Calculated properties

crystal; symmetry; functional; shear modulus [GPa]; modulus of elasticity [GPa]; ν; density ρ [g/cm^3]; incompressibility K [GPa]; elastic anisotropy (universal index); expt.
tetragonal AmFI; P4/nmm; r2SCAN+rVV10; 16.1; 39.9; 0.24; 8.48; 17.9; 5.2; -
orthorhombic ordered TiGa0.5Al2.5; Pbam; r2SCAN meta-GGA; 74.3; 184; 0.24; 4.05; 116; 0.06; -
rhombohedral CuF6Sr; R-3m; r2SCAN meta-GGA; 18.7; 51.4; 0.37; 4.49; 65.7; 3.7; -
rhombohedral LaMn2Si; R3m; r2SCAN meta-GGA; 51.8; 123; 0.19; 5.53; 66.7; 0.24; -
Mg4AlSn; P4/mmm; r2SCAN meta-GGA; 25.9; 64.8; 0.25; 2.68; 43.4; 0.20; -
orthorhombic CaFeOSe; Cmc21; r2SCAN meta-GGA; 31.1; 80.5; 0.29; 4.22; 63.8; 0.79; -
tetragonal CrPt6Ta; P4/mmm; r2SCAN meta-GGA; 105; 277; 0.32; 19; 252; 0.43; -
Ti2CuIn; I4/mmm; r2SCAN meta-GGA; 57.3; 148; 0.29; 6.84; 117; 2.5; -
rhombohedral O24P6Sn4Sr; R-3; r2SCAN meta-GGA; 51.3; 124; 0.20; 4.02; 65.3; 0.58; -
orthorhombic CuSi4Zr2; Cmcm; r2SCAN meta-GGA; 98.2; 237; 0.21; 5.31; 133; 0.38; -
orthorhombic CuLuS3Sr; Cmcm; r2SCAN meta-GGA; 24.4; 65.0; 0.33; 5.55; 62.6; 9.7; -
tetragonal Mn2Ni3Zn; P4/mmm; r2SCAN meta-GGA; 77.4; 200; 0.29; 8.02; 158; 2.0; -
orthorhombic chromium(III) nitride; Immm; r2SCAN meta-GGA; 193; 467; 0.21; 6.17; 266; 0.30; "CrN (B1-NaCl, Fm-3m): Young's modulus 400 GPa; CrN (Fm-3m): Poisson's ratio 0.22 (film); CrN (NaCl type, Fm-3m): density 6.1 g/cm³ (X-ray density, X-ray powder diffraction); CrN (Pnma): bulk modulus 243 GPa (zero-pressure modulus from compression)"
hexagonal Ge2Mn3SiZr3; P-62m; r2SCAN meta-GGA; 83.7; 205; 0.22; 6.73; 124; 0.27; -
Ti4GeSiC2; P-6m2; r2SCAN meta-GGA; 121; 294; 0.21; 5.02; 170; 0.07; -
trigonal InY2Zn6; P-3m1; r2SCAN meta-GGA; 19.2; 53.3; 0.39; 6.79; 79.3; 6.5; -